{"compound": "α-cadmium indium selenide", "system": "uniaxially strained by -2.4% along [100]", "method": "PBE0", "calculated bandgap [eV]": 2.46, "experiment": "unstrained CdIn2Se4 (α, P-42m): band gap 1.55 eV (indirect, photoconductivity)"}
{"compound": "Cd2SeTe", "space_group": "R3m", "method": "SevenNet-0 (machine-learned potential)", "Debye temperature derived from elastic moduli [K]": 138.7}
{"compound": "monoclinic ordered Mg0.5Cd0.5ZnSiO4", "space_group": "No. 5", "system": "-1.5% isotropic strain within the (010) plane", "method": "MACE-MPA-0 (machine-learned potential)", "volume [Å^3/atom]": 12.4}
{"compound": "rhombohedral IrCo3GeSi3", "space_group": "No. 146", "system": "uniaxially strained by +1% along [11-20]", "method": "PBE", "calculated bandgap [eV]": 0.00}
{"compound": "orthorhombic yttrium scandium indium nitride (YScIn2N4)", "space_group": "No. 47", "system": "uniaxially strained by +1% along [001]", "method": "PET-MAD-S 1.6 (machine-learned potential)", "volume [Å^3/atom]": 12.9}
{"compound": "monoclinic iron cobalt boride (FeCoB)", "space_group": "No. 8", "method": "MACE-MPA-0 (machine-learned potential)", "shear modulus (VRH average) [GPa]": 142.1, "VRH-averaged elastic modulus E [GPa]": 354.5}
{"compound": "trigonal NbSbI", "space_group": "No. 156", "method": "LDA", "electronic density of states near the Fermi level (within about 0.2 eV) [states/eV per atom]": 0.875, "Fermi velocity averaged over the Fermi surface [10⁵ m/s]": 3.404}
{"compound": "rhombohedral ordered Ge0.25Si0.75", "space_group": "No. 160", "method": "PBEsol", "shear modulus (VRH average) [GPa]": 57.87, "VRH-averaged elastic modulus E [GPa]": 141.3, "C11 [GPa]": 169.0, "C12 [GPa]": 46.26, "C13 [GPa]": 37.54}
{"compound": "GeSi2", "space_group": "Cm", "method": "LDA", "orientationally averaged effective hole mass (harmonic average) [mₑ]": 0.180}
{"compound": "Mg5MnSe2Te4", "space_group": "Cm", "method": "PBE", "mean bond length between the Mg site and its 4 nearest neighbours [Å]": 2.752}
{"compound": "Cd2Zn6S7Se", "space_group": "P3m1", "system": "+1.6% biaxial strain in the (0001) plane, other dimensions held", "method": "Stillinger-Weber (force field)", "E_strain [meV atom⁻¹]": 6.485, "mean biaxial stress (tension positive) [GPa]": 2.989}
{"compound": "tetragonal strontium ruthenium tin oxide (Sr2RuSnO6)", "space_group": "No. 87", "system": "uniaxially strained by +1.2% along [100]", "method": "vdW-DF-C09", "remark": "not the ground state", "calculated bandgap [eV]": 0.00}
{"compound": "B2 cobalt aluminide", "space_group": "No. 221", "method": "revPBE", "electronic density of states near the Fermi level (within about 0.2 eV) [states/eV per atom]": 0.463, "Fermi velocity averaged over the Fermi surface [10⁵ m/s]": 3.003}
{"compound": "tetragonal TaAl intermetallic", "space_group": "No. 123", "method": "PBE", "volume [Å^3/atom]": 16.8}
{"compound": "tetragonal mercury zinc sulfide (Hg6ZnS7)", "space_group": "No. 119", "method": "LDA", "volume [Å^3/atom]": 23.9}
{"compound": "monoclinic SnPbGe2P2As2", "space_group": "No. 8", "method": "PBEsol", "cell length a [Å]": 7.038, "unit-cell parameter b [Å]": 3.750, "unit cell dimension c [Å]": 25.94, "crystallographic density Dx [g cm⁻³]": 6.654, "nearest-neighbor distance averaged over all atoms [Å]": 2.555, "β (conventional cell) [deg]": 95.12}
{"compound": "TiPtS2Te2", "system": "atomically thin sheet", "method": "r2SCAN", "electronic density of states near the Fermi level (within about 0.2 eV) [states/eV per atom]": 0.307}
{"compound": "monoclinic palladium cobalt nickel oxide (Pd2CoNiO4)", "space_group": "No. 10", "method": "LDA", "magnetization M [μB per atom]": 0.06}
{"compound": "ReO3-type iron(III) fluoride", "space_group": "No. 221", "system": "-0.8% isotropic strain within the (001) plane", "method": "PBEsol", "volume [Å^3/atom]": 14.2, "experiment": "unstrained FeF3 (R-3c): volume 12.98 Å³/atom (diffraction)"}
{"compound": "alpha-tin monoxide", "system": "+3% isotropic strain within the (001) plane", "method": "r²SCAN+rVV10", "remark": "doubtful: it includes the strain energy of another functional's geometry", "E_strain [meV atom⁻¹]": 34.18}
{"compound": "hexagonal AlBNAs", "space_group": "No. 187", "system": "P = 1.5 GPa", "method": "PBE+D3(BJ)", "lowest zone-center optical phonon frequency (negative if imaginary) [cm⁻¹]": -96.64}
{"compound": "orthorhombic calcium lead titanium oxide (CaPbTi2O6)", "space_group": "No. 38", "method": "MACE-MPA-0 (machine-learned potential)", "volume [Å^3/atom]": 13.5}
{"compound": "NbMoN2", "space_group": "P-3m1", "method": "PBE", "E_f [eV per atom]": -0.72}
{"compound": "monoclinic HfSn3S7Se", "space_group": "No. 6", "method": "PBE+D3(BJ)", "calculated bandgap [eV]": 0.00}
{"compound": "B2 RuGa", "space_group": "Pm-3m", "method": "PBEsol", "electronic density of states near the Fermi level (within about 0.2 eV) [states/eV per atom]": 0.889, "Fermi velocity averaged over the Fermi surface [10⁵ m/s]": 4.839}
{"compound": "ScInSi2O7", "space_group": "C2/m", "method": "PBEsol", "conduction-band effective mass [mₑ]": 0.48}
{"compound": "orthorhombic silver copper oxide (AgCuO4)", "space_group": "No. 38", "system": "P = 7.5 GPa", "method": "PBE", "volume [Å^3/atom]": 10.1}
{"compound": "tetragonal nitinol", "space_group": "No. 123", "method": "PET-OMat-S (machine-learned potential)", "volume [Å^3/atom]": 13.6, "experiment": "TiNi (P21/m): volume 13.68 Å³/atom (diffraction)"}
{"compound": "rhombohedral ordered Ga0.5Al0.5As", "space_group": "No. 160", "method": "PBEsol", "lowest zone-center optical phonon frequency (negative if imaginary) [cm⁻¹]": 53.62}
{"compound": "YPtBi", "space_group": "F-43m", "system": "-2% uniaxial strain along [111]", "method": "PET-MAD-S 1.6+D3(BJ) (machine-learned potential)", "volume [Å^3/atom]": 24.4}
{"compound": "hexagonal tungsten molybdenum nitride (W2MoN3)", "space_group": "No. 187", "system": "+1% isotropic strain within the (0001) plane", "method": "PET-MAD-S 1.6 (machine-learned potential)", "E_strain [meV atom⁻¹]": 3.234, "mean biaxial stress (tension positive) [GPa]": 4.955}
{"compound": "tetragonal scandium niobate", "space_group": "No. 115", "method": "PBE0", "calculated bandgap [eV]": 4.01, "experiment": "ScNbO4 (P2/c): optical gap 4.8 eV (from a fit with excitons, not a Tauc plot, at room temperature, by diffuse reflectance, on a powder)"}